First-principles data

We ran SevenNet-l3i5 (machine-learned potential) on TaNbSe5 (Amm2) (remark: without LO-TO splitting) and found that its highest zone-center phonon is 235 cm-1. When B1 barium monoxide is calculated with PBEsol (remark: doubtful; without LO-TO splitting), the highest zone-center phonon is 100 cm-1. As measured, it has a highest zone-centre phonon of 146 cm⁻¹ (infrared TO mode). We ran PET-OMat-S (machine-learned potential) on HfZrS2Se2 (C2) (remark: without LO-TO splitting) and found that its highest zone-center phonon is 372 cm-1. When Cr3Te (Fm-3m) is calculated with PET-OMat-S (machine-learned potential) (remark: without LO-TO splitting), the highest zone-center phonon is 249 cm-1. We ran r2SCAN on InGa3AlP5 (R3m) ((0001) in-plane biaxial strain of +2.25%, no out-of-plane cell relaxation) (remark: without LO-TO splitting) and found that its highest zone-center phonon is 442 cm-1. When HfSeTe (P2/m) ([100] axis strained uniaxially by -2.4%) is calculated with MACE-MPA-0+D3(BJ) (machine-learned potential) (remark: without LO-TO splitting), the highest zone-center phonon is 189 cm-1. When w-aluminum nitride ([11-20] axis strained uniaxially by +0.75%) is calculated with PBEsol (remark: without LO-TO splitting), the highest zone-center phonon is 713 cm-1. Experimentally, AlN (F-43m) has a highest zone-centre phonon of 646 cm⁻¹ (film, infrared spectroscopic ellipsometry). When CuBiO2 (P3m1) is calculated with PBE+D3 (remark: without LO-TO splitting), the highest zone-center phonon is 384 cm-1. We ran PBE on Mg3Sn2O5 (I4/mmm) (remark: without LO-TO splitting) and found that its highest zone-center phonon is 592 cm-1. We ran PBE on rubidium tetrachloropalladate (Rb2PdCl4) (P4/mmm) (remark: without LO-TO splitting) and found that its highest zone-center phonon is 309 cm-1. When In2NSb (P-4m2) is calculated with LDA (remark: without LO-TO splitting), the highest zone-center phonon is 407 cm-1. We ran MACE-MPA-0 (machine-learned potential) on RhCo2Ni (P3m1) (remark: without LO-TO splitting) and found that its highest zone-center phonon is 250 cm-1. We ran PET-OMAD-S (machine-learned potential) on Cd4Zn2S5Te (P3m1) (P = 1 GPa) (remark: without LO-TO splitting) and found that its highest zone-center phonon is 330 cm-1. When SrCa4S5 (R-3m) is calculated with PET-OMAD-S (machine-learned potential) (remark: without LO-TO splitting), the highest zone-center phonon is 334 cm-1. We ran MACE-MPA-0 (machine-learned potential) on BaPbSn2O6 (P4/mmm) (remark: without LO-TO splitting) and found that its highest zone-center phonon is 664 cm-1. When LaGa6 (Pm-3m) is calculated with LDA (remark: without LO-TO splitting), the highest zone-center phonon is 413 cm-1.